At the r2SCAN level, Sr2PbTiO6 in P4/mmm shows a volume per atom of 14 A^3/atom.
At the PBE level, Pb3Ti2SnO9 in P4mm (+1.5% biaxial strain in the (001) plane, other dimensions held) (remark: doubtful: it includes the strain energy of another functional's geometry) shows an E_strain of -9.143 meV per atom.
At the PET-OMat-S (machine-learned potential) level, Al2PSb in R3m (keeping the Al2AsSb lattice) (remark: without LO-TO splitting) shows a highest phonon wavenumber at q = 0 (without LO–TO splitting) of 379 cm^-1.
According to r2SCAN, Li2CdCoF7 in Ima2 has a largest local magnetic moment (spin contribution) of 3.240 μ_B.
At the PET-OMat-S (machine-learned potential) level, Na3Cd in Fm-3m (remark: without LO-TO splitting) shows a highest phonon wavenumber at q = 0 (without LO–TO splitting) of 136 cm^-1.
At the PBE level, Sc2CrRh5B2 in P4/mbm shows a formation energy from the elements of -0.7 eV/atom.
According to PBEsol, BaSrTi2O6 in P4/mmm ([001] axis strained uniaxially by -1.5%) has a CBM effective mass of 0.55 mₑ.
At the SevenNet-l3i5 (machine-learned potential) level, YPb2BiO6 in Fm-3m shows a frequency of the lowest Γ-point optical mode (negative values denote imaginary frequencies) of -206.7 cm^-1.
At the LDA (VWN) level, CaPd2Ge2 in I4/mmm shows a DOS near E_F (about ±0.2 eV) of 0.532 states/eV per atom.
According to PBE0@PBE, LaYAl2O6 in P4/mmm has a calculated E_g of 5.6 eV.
At the PET-MAD-S 1.6 (machine-learned potential) level, Pb2GeSiO8 in C2/m shows a volume per atom of 11 A^3/atom.
At the PBEsol level, Ti3SnO8 in Immm shows an average high-frequency dielectric constant of 6.818 and a directionally averaged long-wavelength refractive index of 2.611.
According to LDA, MgCoO2 in Pmmm (biaxial ε_∥ = -2%, (100) plane) (remark: doubtful) has a DOS near E_F (about ±0.4 eV) of 0.813 states/eV per atom.
At the PBEsol level, Fe3Sb in Pm-3m (remark: without LO-TO splitting) shows a highest phonon wavenumber at q = 0 (without LO–TO splitting) of 253 cm^-1.
At the PBEsol level, NaTlSb2Te4 in C2/m shows a hole effective mass (harmonic mean over directions) of 0.151 mₑ.
At the rev-vdW-DF2 level, Mn2SeTe in P3m1 (remark: not the ground state; doubtful) shows a DOS near E_F (about ±0.2 eV) of 0.387 states/eV per atom and a degree of spin polarisation around E_F of -43.39 %.
According to SevenNet-0 (machine-learned potential), BaSrZr2O6 in Fm-3m has a bulk elastic modulus of 155 GPa.
At the PBEsol level, WMo in Pmmm (biaxial ε_∥ = -3%, (100) plane) shows a cell parameter a of 3.218 Å, a cell parameter along the b axis of 4.313 Å, a c of 8.630 Å, a mass per unit volume of 15.52 g/cm^3, an average nearest-neighbour interatomic distance of 2.690 Å and a shortest bond length from W to its first coordination sphere of 2.689 Å.
According to LDA, Cr2AlBi in P2_1 ((001)-plane biaxial strain: +3%, cell clamped out of plane) has a calculated E_g of 0.0 eV.
According to MACE-MPA-0 (machine-learned potential), TaZr2NbO8 in P-4m2 has a formation energy from the elements of -3.0 eV/atom.
In experiments on ScBa2TaO6 (Fm-3m), the band gap is 4.66 eV (powder, diffuse reflectance). At the LDA level, ScBa2TaO6 in P4/mmm shows a calculated E_g of 2.8 eV.
At the PBEsol level, TiPtSi2 in Pm ([100] axis strained uniaxially by +2%) shows a longest center-to-vertex distance in the Ti coordination polyhedron of 3.081 Å and a mean transverse normal strain of -0.872 %.
At the rev-vdW-DF2 level, hcp Ru in P6_3/mmc shows a frequency of the lowest Γ-point optical mode (negative values denote imaginary frequencies) of 193.6 cm^-1.
At the r2SCAN level, Fe6TeSe5 in R3 (pressurized to 2 GPa) shows a net spin moment of 0.0 μB/atom.
According to PBE+D3(BJ), AlBNP in P-6m2 (biaxial ε_∥ = +1%, (0001) plane) has an E_strain of 5.114 meV per atom and a mean in-plane normal stress in the tension-positive convention of 5.744 GPa.
According to optB88-vdW, PdPtS2 in R3m has an elastic stiffness c13 of 39.10 GPa, an elastic stiffness c33 of 71.94 GPa, an elastic stiffness c44 of 23.39 GPa and a Voigt-Reuss-Hill Poisson ratio ν_VRH of 0.323.
According to PBE+D3(BJ), MgBr2 in R-3m (keeping the MgCl2 lattice) has a bulk elastic modulus of 55 GPa.
At the PBE+U level, Sr2Mn2VF12 in P-1 shows a formation energy from the elements of -3.4 eV/atom.
At the SevenNet-0 (machine-learned potential) level, SnSi3O8 in R3m shows a volume per atom of 20 A^3/atom.
At the PET-OMat-S (machine-learned potential) level, NbAs2 in C2/m (initial space group C2/m) shows a formation energy from the elements of -0.5 eV/atom.
At the LDA level, monoclinic NiP2 ((100)-plane biaxial strain: +1.6%, cell clamped out of plane) shows a frequency of the lowest Γ-point optical mode (negative values denote imaginary frequencies) of 98.79 cm^-1.
At the PBE+D3(BJ) level, Hf2Sn2Se3S5 in Cm (sheared by +4.5% between the [010] and [100] axes) shows an E_strain of 4.849 meV per atom and a shear stress of 1.477 GPa.